crystal & symmetry & case & functional & result & observed \\
\hline
Nb$_3$VO$_8$ & Cmmm & - & DFT-r2SCAN & distance from vanadium to the furthest atom in its first coordination sphere 2.071 Å & - \\
TaNbC & P2/m & - & PET-OMat-S (machine-learned potential) & average volume per atom 14.1 Å³/atom & - \\
TiGeO4 & Pmn21 & on the lattice of SnGeO4 & DFT-PBEsol & average nearest-neighbor distance ⟨d$_{NN}$⟩ 1.928 Å; ⟨d⟩ from the Ti site to its 6 NNs 2.015 Å & - \\
MgV2O4 & Imma & - & DFT-PBE & DOS within ~0.4 eV of E$_F$ 0.425 states/eV per atom; spin polarization near the Fermi level 92.39 %; largest atomic spin magnetic moment 2.023 Bohr magnetons & MgV2O4 (tetragonally distorted spinel, I-4m2): ordered moment = 0.47 μB (for V, neutron diffraction) \\